First-principles data

| compound | symmetry | system | theory | remark | result | observed |
|---|---|---|---|---|---|---|
| Fe1 K1 O3 Sr1 | Cmce | - | PBE+U | - | maximum local spin moment 4.110 μ_B | - |
| Cr7 Mn1 O12 | R-3 | - | r²SCAN | - | maximum local spin moment 4.490 μ_B | - |
| B4 Cr3 Lu1 O12 | R32 | - | PBE+U | - | maximum local spin moment 2.940 μ_B | - |
| Ni1 Pb3 Zr5 | P6₃/mcm | - | GGA-PBE | - | maximum local spin moment 0.000 μ_B | - |
| Al2 As4 Eu3 | C2/c | - | PBE+U | - | maximum local spin moment 6.740 μ_B | - |
| O6 Pb1 Ru1 Sr2 | I4/m | - | HSE | - | maximum local spin moment 1.590 μ_B | - |
| Fe6 Se5 Te1 | R3 | under 8 GPa | r²SCAN | - | maximum local spin moment 3.086 μ_B | - |
| Al4 Eu1 | I4/mmm | - | GGA-PBE | - | maximum local spin moment 6.719 μ_B | - |
| Ca2 Mn1 Mo1 O6 | R-3m | - | PBE+U | - | maximum local spin moment 4.540 μ_B | - |
| Re1 S3 Se1 Ta1 | P3m1 | - | HSE | - | maximum local spin moment 0.549 μ_B | - |
| MnZn5O6 | Cm | - | HSE | not the ground state | maximum local spin moment 4.043 μ_B | - |
| Fe1 O4 V1 Zn1 | Cmcm | - | r²SCAN | - | maximum local spin moment 3.650 μ_B | - |
| Bi1 Ge2 S5 V1 | P3m1 | under 1.5 GPa | rVV10 | - | maximum local spin moment 1.801 μ_B | - |
| Fe4V2O9 | P21/c | - | r²SCAN | - | maximum local spin moment 4.020 μ_B | - |
| As2 Cd3 I2 Mn1 | P3m1 | - | GGA-PBEsol | - | maximum local spin moment 4.204 μ_B | - |
| Cs3 Mn2 Ni1 O6 | P1 | - | PBE+U | - | maximum local spin moment 3.820 μ_B | - |
| rutile NiF₂ | - | - | WC | - | maximum local spin moment 1.629 μ_B | ordered moment 2 μB (tetragonal, for Ni, 23 K) |
| Ca1 Gd1 Pt1 Si3 | Fmmm | - | PBE+U | - | maximum local spin moment 6.910 μ_B | - |
| Cr2 Cu1 O4 | Fd-3m | - | GGA-PBEsol | - | maximum local spin moment 2.166 μ_B | Cr2 Cu1 O4 (Fddd): ordered moment 2.61 μB (for Cr, 2 K, neutron powder diffraction) |
| NaBe3FeF9 | P-6c2 | - | PBE+U | - | maximum local spin moment 3.800 μ_B | - |
| B1 Co2 Cr2 Lu1 | Cmm2 | - | GGA-PBE | - | maximum local spin moment 0.080 μ_B | - |
| LiNbO3-type TiFeO₃ | - | - | revTPSS | - | maximum local spin moment 3.637 μ_B | TiFeO3 (ilmenite, R-3): ordered moment 4 μB (for Fe) |
| CaCoSi₂O₆ pyroxene | - | in the ferromagnetic phase | PBE+U | - | maximum local spin moment 2.662 μ_B | CaCoSi2O6 (C2/c): ordered moment 3.3 μB (for Co, give or take 0.15, by neutron diffraction, on a powder) |
| Mn1 Ni3 O4 | P2/m | biaxially strained by +2% in the (001) plane | GGA-PBEsol | doubtful: differences from other cells or methods may come from unequal k-meshes, smearings or other settings | maximum local spin moment 3.666 μ_B | - |
| Ca2 Cd1 Co3 O6 | Fmmm | - | r²SCAN | - | maximum local spin moment 2.600 μ_B | - |
| Ag1 Cl6 Cs2 Gd1 | Fm-3m | - | PBE+U | - | maximum local spin moment 6.850 μ_B | - |
| Ba3CrAs3 | Cmce | - | GGA-PBE | - | maximum local spin moment 2.900 μ_B | - |
| Nb3Cr2N5 | C2/m | - | HSE | - | maximum local spin moment 2.442 μ_B | - |
| InSbNi2O6 | R3 | +2% biaxial strain in the (0001) plane, other dimensions held | r²SCAN | - | maximum local spin moment 1.617 μ_B | InSbNi2O6 (R3): ordered moment 1.89 μB (for Ni, at 1.7 K, by neutron diffraction, on a powder) |
| CoBr2 | - | sheet | GGA-PBE | not the ground state; doubtful | maximum local spin moment 0.926 μ_B | - |
| Cs1 Gd2 Li3 Te5 | Cmcm | - | PBE+U | - | maximum local spin moment 6.880 μ_B | - |
| Cr1 Cs1 P2 Te7 | C2 | -2% [100] uniaxial strain | GGA-PBE | - | maximum local spin moment 2.840 μ_B; E(ε) − E(0) 1.442 meV atom⁻¹; uniaxial normal stress (compression negative) -0.562 GPa | - |